Computed values

orthorhombic indium tantalum oxide (InTaO4) in Cmmm, orthorhombic was studied in RPA@r2SCAN, where its energy of formation equals -2.53 eV/atom.

Within MACE-MPA-0 (machine-learned potential), K2Mg2Si2O7 in P-31m is found to have a volume of 11.8 Å³/atom.

monoclinic Au4PdIn intermetallic in C2/m, monoclinic was studied in DFT (r2SCAN), where its electron-phonon coupling constant λ equals 0.332 and its electrons' mean free path at 300 K equals 13.45 nm.

Within DFT (r2SCAN), rhombohedral Ga2In2NAs3 in R3m, rhombohedral is found to have a theoretical band gap of 0.00 eV.

SrLa2Al2 in Cmmm was studied in mBEEF, where its theoretical band gap equals 0.00 eV.

Within hybrid DFT (HSE06), Ca3AlO in Pm-3m (+1% uniaxial strain along [110]) is found to have a theoretical band gap of 0.00 eV.

tetragonal zirconium tin copper nitride (ZrSn2CuN) in P4/mmm, tetragonal was studied in DFT (r2SCAN), where its energy of formation equals 0.13 eV/atom.

Within DFT (PBEsol), rhombohedral LiNO3 in R-3c, rhombohedral (remark: without LO-TO splitting) is found to have a top optical phonon of 1385 cm-1. In the lab, LiNO3 (R-3c) shows a highest zone-centre phonon of 1385 cm⁻¹ (single crystal, polarized Raman spectroscopy).

CsNa2YCl6 in R3 was studied in PET-OMAD-S (machine-learned potential) (remark: without LO-TO splitting), where its top optical phonon equals 263 cm-1.

CsYHgBr6 in P312 (at 1 GPa) was studied in evGW@r2SCAN, where its theoretical smallest direct gap equals 4.770 eV.

Within HISS, hexagonal lanthanum copper oxide (LaCuO2) in P6_3/mmc, hexagonal is found to have a volume of 18.0 Å³/atom. In experiments on LaCuO2 (R-3m), the volume is 18.10 Å³/atom (diffraction).

KBaSrLa3Ca6 in I4mm was studied in DFT (r2SCAN), where its density equals 2.740 g/cm³, its mean distance to the nearest neighbour equals 3.844 Å, its lattice constant a equals 6.114 Å, its lattice constant c equals 29.87 Å, its mean distance from Ba to its 14 nearest neighbours equals 4.430 Å and its mean distance from K to its 14 nearest neighbours equals 4.424 Å.

Sc2SbAsO6 in R3m (+0.8% biaxial strain in the (10-10) plane) was studied in DSH, where its theoretical smallest direct gap equals 6.293 eV.

Within DFT (r2SCAN), orthorhombic hafnium titanium oxide (HfTi3O8) in C222, orthorhombic is found to have a lattice constant a of 5.409 Å, a lattice constant b of 9.873 Å, a lattice constant c of 5.416 Å, a density of 5.168 g/cm³ and a mean distance to the nearest neighbour of 1.941 Å.

Within WC, orthorhombic molybdenum sulfide (MoS3) in Imma, orthorhombic (+2% biaxial strain in the (001) plane) is found to have a theoretical band gap of 0.00 eV.

Within r2SCAN+D3(BJ), hexagonal K2SeS in P6_3mc, hexagonal is found to have an energy of formation of -1.15 eV/atom.

Within DFT (PBEsol), cubic PtAg3 intermetallic in Pm-3m, cubic (+2% uniaxial strain along [001]) is found to have a density of states within about 0.2 eV of the Fermi level of 0.342 states/eV per atom, a mean Fermi velocity of 8.391 10⁵ m/s, an energy relative to the unstrained cell of 1.469 meV/atom and a uniaxial stress, positive in tension of 1.525 GPa.

Within DFT (r2SCAN), tetragonal Mg4La intermetallic in I4/m, tetragonal is found to have a resistivity times mean free path, ρλ (along c) of 21.73 10⁻¹⁶ Ω m².

Within DFT (r2SCAN), orthorhombic Cd3BeSe2Te2 in Pmm2, orthorhombic is found to have a density of 5.508 g/cm³, a mean distance to the nearest neighbour of 2.605 Å, a lattice constant a of 4.261 Å, a lattice constant b of 4.303 Å, a lattice constant c of 12.49 Å and a mean distance from the Cd site to its 4 nearest neighbours of 2.726 Å.

Ta2WSi6 in C222 was studied in hybrid DFT (HSE06), where its lowest optical phonon at the zone centre (negative if imaginary) equals 133.5 cm⁻¹.

Within DSH, tetragonal magnesium zinc oxide (MgZnO2) in P4/mmm, tetragonal (1 + 1 superlattice) is found to have a theoretical band gap of 4.71 eV. Experiment gives Mg0.5Zn0.5O (alloy) a band gap of 4.5 eV (film, metastable solid solution).

orthorhombic scandium gallium aluminum nitride (ScGaAl2N4) in Cmmm, orthorhombic (+1.5% uniaxial strain along [100], other dimensions held) was studied in DFT (PBEsol), where its energy relative to the unstrained cell equals 3.028 meV/atom and its uniaxial stress, positive in tension equals 6.793 GPa.

Within HISS, NiAl in P213 is found to have a volume of 11.8 Å³/atom. In experiments on NiAl (Pm-3m), the volume is 11.96 Å³/atom (diffraction).

Within optB88-vdW, rhombohedral In5N4P in R3m, rhombohedral is found to have a theoretical band gap of 0.00 eV.

Within HSE12, trigonal rubidium potassium cadmium arsenide (RbKCd2As2) in P-3m1, trigonal is found to have a theoretical smallest direct gap of 0.728 eV.

tetragonal strontium aluminum telluride (SrAl2Te4) in P4/nbm, tetragonal was studied in hybrid DFT (HSE06), where its theoretical band gap equals 2.00 eV.

beta-AlAgO2 was studied in DFT (r2SCAN), where its longest distance from Ag to its first shell of neighbours equals 2.500 Å.

tetragonal TiMg intermetallic in P4/nmm, tetragonal was studied in DFT (r2SCAN), where its volume equals 19.4 Å³/atom.

Within hybrid DFT (HSE06), Ca3YLu2Ir6 in Cmmm (remark: without LO-TO splitting) is found to have a top optical phonon of 258 cm-1.

Within r2SCAN+D3(BJ), monoclinic yttrium scandium sulfide (Y3ScS6) in Cm, monoclinic is found to have a density of 3.465 g/cm³, a mean distance to the nearest neighbour of 2.607 Å, a lattice constant a of 19.20 Å, a lattice constant b of 3.942 Å, a lattice constant c of 6.833 Å and a β of the conventional cell of 110.8 °.

Within r2SCAN+rVV10, tetragonal BSi2Sb in I-42d, tetragonal is found to have a theoretical band gap of 0.00 eV.

Within DFT (r2SCAN), tetragonal palladium copper silicide (PdCuSi2) in P4/mmm, tetragonal is found to have an energy of formation of 0.05 eV/atom.